MACE-MPA-0 (machine-learned potential) run on CuZn5O6 [P3m1] finished: atomic volume = 12 Å³ per atom
rev-vdW-DF2 run on Ge2Ga2Te5 [P-3m1], -2% biaxial strain in the (0001) plane finished: atomic volume = 27 Å³ per atom
SevenNet-0 (machine-learned potential) run on HfTiO4 [I-4m2] finished: atomic volume = 13 Å³ per atom
DFT (PBE) run on barium germanide BaGe [Cmcm], uniaxial strain ε = +1% along [001] finished: atomic volume = 34 Å³ per atom; vs lab value: unstrained BaGe (Cmcm): volume 32.45 Å³/atom (diffraction)
DFT (PBE) run on rock-salt LiCl [Fm-3m] finished: atomic volume = 17 Å³ per atom; vs lab value: volume 17.00 Å³/atom (diffraction)
PET-MAD-S 1.6 (machine-learned potential) run on TaVCSn [Pmm2] finished: atomic volume = 17 Å³ per atom
DFT (PBEsol) run on Pt [Fm-3m] finished: atomic volume = 15 Å³ per atom; vs lab value: volume 15.08 Å³/atom (diffraction)
DFT (PBEsol) run on PdNi3Sn4 intermetallic [Pm] finished: atomic volume = 17 Å³ per atom